compound  space group  system  theory  remark  result  expt.
SiP2O7  P63/m  -  HSE06@PBE  -  theoretical band gap 8.13 eV  -
BaSr2S3  C2/m  -  r2SCAN  -  harmonic average of the effective mass of holes over crystal directions 0.590 m0; relative energy vs. Immm ordering -3.493 meV per atom  -
BaTaSbO6  P312  -  HSE06  -  absorption edge at α = 10 μm⁻¹ 5.569 eV; reflectance at 589 nm 9.374 %; real part of the complex refractive index at 589 nm 1.883; extinction coefficient κ (λ = 589 nm) 0.000; real part of the complex refractive index at 193 nm 2.219; extinction coefficient κ (λ = 193 nm) 0.474  -
CoPd₄In₃  P2/m  +1.6% biaxial strain parallel to (001)  HSE06  -  total magnetic moment per atom 0.00 Bohr magnetons per atom  -
Be₃HgZn₃Te₇  R3m  -  SevenNet-0 (machine-learned potential)  -  bulk modulus K 46 GPa  -
CrHfCN  Imma  -  GAM  doubtful: it includes the strain energy of another functional's geometry  relative energy vs. I4̄m2 ordering -14.32 meV per atom  -
C₂₂H₂₄S₂  P1̄  -  HSE06+D3  -  a-axis length 4.529 Å; b 7.633 Å; c-axis length 13.24 Å; density 1.302 g/cc; mean nearest-neighbor separation 1.166 Å; smallest first-neighbour distance of sulfur 1.720 Å  -
RbAgC2  P42/mmc  -  r2SCAN  -  absorption edge at α = 10 μm⁻¹ 3.232 eV; reflectance at 589 nm 11.32 %; real part of the complex refractive index at 589 nm 2.014; extinction coefficient κ (λ = 589 nm) 0.000; real part of the complex refractive index at 193 nm 1.587; extinction coefficient κ (λ = 193 nm) 0.488  -
ordered Mo₀.₅W₀.₅B₂  R3m  -  RPA@r²SCAN  -  energy relative to the R3̄m ordering with 14% unlike pairs -1.411 meV per atom  -
C₁₄H₄Te₁₂  P1̄  -  r²SCAN+D3(BJ)  -  density 4.519 g/cc; mean nearest-neighbor separation 1.576 Å; a-axis length 6.876 Å; b 6.912 Å; c-axis length 14.03 Å; mean distance d_avg of the 2 nearest atoms from the Te site 2.107 Å  -
MgCdBe₂S₄  P3m1  -  HSE06  -  theoretical band gap 3.25 eV  -
Ga₅P₂AsSb₂  Imm2  -  PET-OMAD-S (machine-learned potential)  without LO-TO splitting  ω_max(Γ) 333 cm⁻¹  -
chalcopyrite AgAlS₂  -  -  PET-OMAD-S (machine-learned potential)  -  cell volume per atom 20.7 Å³ per atom  volume 20.80 Å³/atom (diffraction)
AuAgCu₆In₄  P3m1  -  MACE-MPA-0 (machine-learned potential)  without LO-TO splitting  ω_max(Γ) 172 cm⁻¹  -
WMoSeTe₃  P6̄m2  -  revTPSS  -  theoretical band gap 0.38 eV  -
SnGeSSe3  P3m1  +1.6% biaxial strain in the (0001) plane  r²SCAN+D3(BJ)  -  cell volume per atom 24.1 Å³ per atom  -